Simulation summary

Within GGA-PBEsol, NiFe (R-3m) is found to have a DOS near EF (about ±0.2 eV) of 0.921 states/eV per atom, an average Fermi velocity of 3.399 10⁵ m/s, an electron spin polarization in an energy window around EF of -61.78 % and a max. atomic spin moment ms of 2.544 μ_B. In experiments on NiFe (alloy, Fm-3m), the ordered moment is 2.6 μB (for Fe, neutron diffuse scattering).
Within r²SCAN, YAl₃O₆ (R3) is found to have a calculated direct band gap of 5.873 eV.
Cd2Zn5S6Se (R3m) was studied in SevenNet-l3i5 (machine-learned potential), where its incompressibility equals 62 GPa.
BaMgC2O6 (R-3m) (+2.25% biaxial strain in the (10-10) plane, other dimensions held) was studied in GGA-PBE, where its conduction-band effective mass equals 0.96 m₀.
Within GGA-PBE, SiWN₂ (P3m1) is found to have a ρ of 9.419 g/cm³, a mean nearest-neighbor separation of 1.829 Å, an a-axis length of 2.896 Å, a c-axis length of 5.823 Å and an average Si-site bond length (4 nearest neighbors) of 1.756 Å.
B₂NP (Cmm2) was studied in HSE06@PBE, where its calculated direct band gap equals 1.812 eV.
Within r²SCAN, a two-dimensional crystal of Cu₂ReBr₆ is found to have a conduction band minimum below the vacuum level of 4.94 eV.
Within LAK, HfAu₂ (I4/mmm) is found to have a DOS near EF (about ±0.2 eV) of 0.502 states/eV per atom and an average Fermi velocity of 3.612 10⁵ m/s.